First-principles data

## GdFeO3-type bismuth nickelate
r2SCAN results
remark: doubtful: a missing or small moment may come from starting with too little spin, or none
DOS near E_F (about ±0.4 eV): 0.389 states/eV per atom

## Ta₄V₆GeSi (space group P3̄m1), -1% biaxial strain in the (0001) plane
r2SCAN results
DOS near E_F (about ±0.4 eV): 0.983 states/eV per atom
strain energy E_s: 2.708 meV atom⁻¹
mean in-plane stress σ_∥ (positive = tensile): -3.280 GPa

## Mn₃P (space group I4̄), -0.8% uniaxial strain along [001]
PBEsol results
DOS near E_F (about ±0.4 eV): 1.163 states/eV per atom
near-E_F spin polarization: -0.56 %
highest spin magnetic moment among all atomic sites: 0.830 Bohr magnetons
strain energy E_s: 0.653 meV atom⁻¹
tension-positive uniaxial stress: -2.932 GPa

## Pt₃SeS₃Te₂ (space group P3m1), P3m1 order with 17% unlike pairs
vdW-DF-C09 results
DOS near E_F (about ±0.4 eV): 0.293 states/eV per atom

## CoNiAgSb₄ (space group C2/m), +1% biaxial strain in the (010) plane
TM results
DOS near E_F (about ±0.4 eV): 0.556 states/eV per atom

## Ba₃SrNi₂As₂O₁₂ (space group P4̄m2)
AM05 results
DOS near E_F (about ±0.4 eV): 0.741 states/eV per atom

## ordered TiSe₁.₇₅Te₀.₂₅ (space group P3m1)
r2SCAN+SOC results
DOS near E_F (about ±0.4 eV): 0.353 states/eV per atom

## Mn3Sn2 (space group Pnma)
BLYP results
DOS near E_F (about ±0.4 eV): 0.911 states/eV per atom
near-E_F spin polarization: -10.63 %
highest spin magnetic moment among all atomic sites: 2.458 Bohr magnetons
observed: ordered moment = 2.3 μB (powder, for Mn, neutron diffraction at low temperature)

## Al₃B₃Sb₄As₂ (space group P3m1)
r2SCAN+rVV10 results
DOS near E_F (about ±0.4 eV): 0.077 states/eV per atom

## Ni₂PdCuIn₈ (space group P422)
r2SCAN results
DOS near E_F (about ±0.4 eV): 0.441 states/eV per atom

## TaW4MoAs6 (space group P3m1), -1.6% uniaxial strain along [0001]
PBEsol results
DOS near E_F (about ±0.4 eV): 0.970 states/eV per atom
strain energy E_s: 3.411 meV atom⁻¹
tension-positive uniaxial stress: -3.752 GPa

## VSeS (space group Pm)
rev-vdW-DF2 results
DOS near E_F (about ±0.4 eV): 0.617 states/eV per atom
near-E_F spin polarization: -8.47 %
highest spin magnetic moment among all atomic sites: 0.631 Bohr magnetons

## VCo₅Ga₆ (space group Immm)
r2SCAN results
DOS near E_F (about ±0.4 eV): 0.469 states/eV per atom
near-E_F spin polarization: 7.12 %
highest spin magnetic moment among all atomic sites: 1.689 Bohr magnetons

## CaZn (space group P4/mmm)
LDA results
DOS near E_F (about ±0.4 eV): 0.702 states/eV per atom

## HfZrV₆Ge₄ (space group Amm2), on the lattice of HfZrTi6Ge4
PBEsol results
DOS near E_F (about ±0.4 eV): 0.673 states/eV per atom

## Sn₄SeS₃Te₄ (space group Cm), +2.4% shear strain between [010] and [100]
vdW-DF-cx results
DOS near E_F (about ±0.4 eV): 0.255 states/eV per atom

## ordered In₄.₅Ga₀.₅Pb (space group P4/mmm)
r2SCAN results
DOS near E_F (about ±0.4 eV): 0.464 states/eV per atom

## MnRh₂WO₈ (space group Cmmm)
LDA results
DOS near E_F (about ±0.4 eV): 0.489 states/eV per atom
near-E_F spin polarization: 7.63 %
highest spin magnetic moment among all atomic sites: 2.378 Bohr magnetons

## MgMn₂Pt₉ (space group P4/mmm)
HSE06 results
DOS near E_F (about ±0.4 eV): 0.531 states/eV per atom
near-E_F spin polarization: 5.52 %
highest spin magnetic moment among all atomic sites: 4.350 Bohr magnetons

## MnAu5Al (space group P4/mmm)
AM05 results
DOS near E_F (about ±0.4 eV): 0.383 states/eV per atom
highest spin magnetic moment among all atomic sites: 4.053 Bohr magnetons

## MnFeCo₄Ga₂ (space group R3m), R3m order with 50% unlike pairs
r2SCAN results
DOS near E_F (about ±0.4 eV): 0.614 states/eV per atom
near-E_F spin polarization: -12.60 %
highest spin magnetic moment among all atomic sites: 3.210 Bohr magnetons
energy per atom referenced to the R3̄m-ordered phase with 100% unlike pairs: 44.93 meV atom⁻¹

## Ta₂Ni₃PdAu₂ (space group I2₁2₁2₁)
LDA results
DOS near E_F (about ±0.4 eV): 0.679 states/eV per atom

## Cu₃SbTe₄ (space group Fmm2), I-42m order
v2-sregTM results
DOS near E_F (about ±0.4 eV): 0.379 states/eV per atom

## Li2YScTe4 (space group Cmmm)
BLYP results
DOS near E_F (about ±0.4 eV): 0.312 states/eV per atom

## Si (space group Pm-3m), started as Pm-3m
GFN1-xTB (tight binding) results
DOS near E_F (about ±0.4 eV): 0.664 states/eV per atom

## NiAg₈In₅ (space group Amm2), at 5 GPa
PBEsol results
DOS near E_F (about ±0.4 eV): 0.323 states/eV per atom

## Ge₈SiC₇ (space group P3m1), +1.6% biaxial strain in the (0001) plane
GFN1-xTB (tight binding) results
DOS near E_F (about ±0.4 eV): 0.257 states/eV per atom
strain energy E_s: 7.037 meV atom⁻¹
mean in-plane stress σ_∥ (positive = tensile): 4.890 GPa

## AgBi₂F₈ (space group C2/m), at 15 GPa
PBEsol results
DOS near E_F (about ±0.4 eV): 0.551 states/eV per atom

## Zr₄Pt₇Ge₆ (space group Im3̄m)
SCAN results
DOS near E_F (about ±0.4 eV): 0.707 states/eV per atom

## KPb₃ (space group R3̄m)
LDA results
remark: doubtful
DOS near E_F (about ±0.4 eV): 0.522 states/eV per atom

## Zr₃Co₃Zn₂Hg (space group Amm2), -4.5% biaxial strain in the (001) plane
HISS results
DOS near E_F (about ±0.4 eV): 0.316 states/eV per atom
near-E_F spin polarization: 9.38 %
highest spin magnetic moment among all atomic sites: 1.794 Bohr magnetons

## NbW3Se7Te (space group P3m1)
TM results
DOS near E_F (about ±0.4 eV): 0.274 states/eV per atom